DFT results

Li3Sn [#225] was studied in N12-SX, where its volume equals 16.9 Å³/atom. YPd4Cu2Si [#166] was studied in hybrid DFT (HSE06), where its volume equals 15.3 Å³/atom. Within rev-vdW-DF2, Sb6SeS5 [#1] (1 GPa) is found to have a volume of 26.0 Å³/atom. Within vdW-DF2, Sn2Ge5Si [#25] is found to have a volume of 29.6 Å³/atom. NbNiPt [#28] was studied in SOGGA, where its volume equals 14.2 Å³/atom. Within SevenNet-l3i5+D3(BJ) (machine-learned potential), Na5FCl4 [#139] is found to have a volume of 21.9 Å³/atom. Within DFT (r2SCAN), Ca4H6BrCl [#12] is found to have a volume of 14.6 Å³/atom. TiNiAl6 [#12] (2.5 GPa) was studied in DFT (LDA), where its volume equals 13.9 Å³/atom. Within DFT (r2SCAN), CrAl [#221] (remark: not the ground state) is found to have a volume of 13.9 Å³/atom. TiV2NbO8 [#10] (5 GPa) was studied in DFT (r2SCAN), where its volume equals 10.4 Å³/atom. Within DFT (PBEsol), ReSTe [F-43m] (-1.5% uniaxial strain along [110]) is found to have a volume of 20.9 Å³/atom. As measured, unstrained ReSTe (F-43m) has a volume of 21.19 Å³/atom (diffraction). chalcopyrite MgGeP2 (1.5 GPa) was studied in DFT (r2SCAN), where its volume equals 21.6 Å³/atom.